Computed values

TaInS$_{2}$ in P$\bar{6}$m2 (wavelength: 633, thickness: 10) was studied in r2SCAN, where its smallest eigenvalue of the plasma frequency tensor equals 2.41 eV, its 633 nm reflectivity equals 32 %, its plasmonic quality factor −ε$_{1}$/ε$_{2}$ at 633 nm equals 0.00, its L* value equals 63, its a* value equals 3 and its b* equals -11.

Within HSE06, AgPbOBr in P4/nmm is found to have a calculated direct band gap of 1.19 eV.

InAuCa$_{2}$ in Fm$\bar{3}$m was studied in PBE, where its cell volume per atom equals 26.4 Å^3/atom.

BiGeAsO$_{6}$ in P312 was studied in a calculation of effective masses (r2SCAN on HSE06's structure, without spin-orbit coupling), where its smallest principal effective mass of holes equals 0.42 m_e, its m$_{h}$* along the heaviest direction equals 0.78 m_e, its vertical energy spacing from the valence band edge to the next band below equals 1.51 eV, its minimum energy separation to the next conduction band for states near the CBM equals 1.15 eV and its smallest energy separation to the next band among states near the valence band maximum equals 1.33 eV.

Within HSE06, TiBaS$_{3}$ in Cmc2$_{1}$ is found to have a calculated direct band gap of 0.52 eV. When TiBaS3 (quasi-1D hexagonal, P63cm) is measured, the band gap is 0.28 eV (optical absorption).

Within r2SCAN, TlSb3O4I2 in Amm2 is found to have a cell volume per atom of 22.5 Å^3/atom.

WTlCsO$_{4}$ in C2/m was studied in r2SCAN, where its cell volume per atom equals 21.3 Å^3/atom.

Within r2SCAN+rVV10, BaI4 in P21 is found to have a cell volume per atom of 43.6 Å^3/atom.

Within PBEsol against the same mixture, BiDy$_{3}$Ge$_{3}$S$_{12}$ in R3c (compare: mixture) is found to have a PBEsol energy relative to the mixture of competing phases of 4 meV per atom.

CsOH in R3m was studied in r2SCAN, where its calculated bandgap energy equals 3.88 eV.

Within r2SCAN, AgLiCs$_{2}$Br$_{4}$ in P$\bar{4}$m2 is found to have a formation enthalpy of -1.55 eV/atom.

Within r2SCAN, Ti$_{6}$CO$_{2}$ in P$\bar{3}$1m is found to have a cell volume per atom of 12.4 Å^3/atom.

N$_{3}$O$_{5}$F in P1 was studied in r2SCAN+D4, where its ρ equals 1.93 g/cm³ and its signed distance to the hull of all other phases (positive above) equals 39 meV per atom.

FeTaP in F$\bar{4}$3m was studied in r2SCAN, where its cell volume per atom equals 14.1 Å^3/atom.

AuBaSF in Cmme was studied in G0W0 with spin-orbit coupling, where its calculated bandgap energy equals 2.64 eV.

orthorhombic SiS$_{2}$ in Ibam was studied in r2SCAN, where its highest Γ-point phonon frequency without LO–TO splitting equals 623 cm^-1, its wavenumber of the most intense Raman band in the 120–400 cm⁻¹ region equals 132 cm^-1, its dS/dΩ of the strongest Raman line within 120–400 cm⁻¹ equals 239.8 10⁻⁹ per cm and steradian, its differential Raman cross-section per unit volume summed over all non-LO lines between 120 and 400 cm⁻¹ equals 403.0 10⁻⁹ per cm and steradian and its area of the most intense Raman band in the 120–400 cm⁻¹ range as a percentage of the full-spectrum area equals 25 %. Experimentally, SiS2 (Ibam) has a highest zone-centre phonon of 630 cm⁻¹ (bulk chain structure of edge-sharing tetrahedra, Raman).

CaPdAg in Pnma was studied in r2SCAN, where its solar absorptivity of a planar surface equals 39 %, its plasmonic quality factor −ε$_{1}$/ε$_{2}$ at 633 nm equals 0.66, its 633 nm reflectivity equals 60 % and its light transmittance τ$_{v}$ of a layer of thickness 10 nm under daylight illumination equals 42 %.

Within r2SCAN+rVV10, for the best-conducting or the mean polarisation, Au$_{5}$Ca$_{3}$P$_{4}$ in R$\bar{3}$m is found to have an energy of the first plasmon for the polarisation of highest conductivity or averaged over polarisations of 13.61 eV.

Al$_{2}$Li in Fd$\bar{3}$m was studied in r2SCAN, from the optical spectrum, where its intraband plasma energy ħω_p equals 6.16 eV.

Within HSE06+D3, ScHTeS in Cmc2$_{1}$ is found to have a formation enthalpy of -1.09 eV/atom.

SnAl$_{4}$S$_{4}$ in Pa$\bar{3}$ was studied in r2SCAN, where its cell volume per atom equals 22.7 Å^3/atom.

Within r2SCAN+rVV10, SnMgS$_{2}$ in I4$_{1}$/amd is found to have a formation enthalpy of -0.97 eV/atom.

Within r2SCAN+rVV10, Re$_{2}$Sb$_{4}$O$_{13}$ in P$\bar{1}$ is found to have a formation enthalpy of -1.59 eV/atom.

Within r2SCAN+rVV10, Bi$_{2}$BaLi$_{2}$ in I4/mmm is found to have a formation enthalpy of -0.83 eV/atom.

TaHfN$_{3}$ in Pmm2 was studied in r2SCAN, where its formation enthalpy equals -1.35 eV/atom.

YSr$_{3}$SbTe$_{3}$ in P4/mmm (gap: HSE06, wavelength: 589, thickness: 500) was studied in r2SCAN with spin-orbit coupling, by independent particles and with the shift to HSE06's gap, at long wavelengths, where its long-wavelength refractive index (IPA + SOC) equals 2.95 and its static birefringence Δn (IPA, with SOC) equals 0.429.

Within r2SCAN+rVV10, Bi$_{2}$Ag$_{3}$LiNa$_{2}$ in P6/mmm is found to have a net spin moment of 0.00 μ_B/atom.

Within r2SCAN+rVV10, SnP$_{2}$S$_{6}$ in C2 is found to have a formation enthalpy of -0.35 eV/atom.

NbTaO$_{2}$Cl$_{4}$ in C2 was studied in r2SCAN+rVV10, where its calculated bandgap energy equals 0.99 eV.

Within HSE06, HfLi$_{2}$N$_{2}$ in P$\bar{3}$m1 is found to have a calculated bandgap energy of 2.93 eV.

Within r2SCAN, LiCoP in P4/nmm (remark: the magnetic order is undecided) is found to have a net spin moment of 0.14 μ_B/atom.

L11 PdAg in R-3m was studied in anisotropic Eliashberg theory in PBEsol, where its superconducting transition temperature from anisotropic Eliashberg theory equals 0.0 K.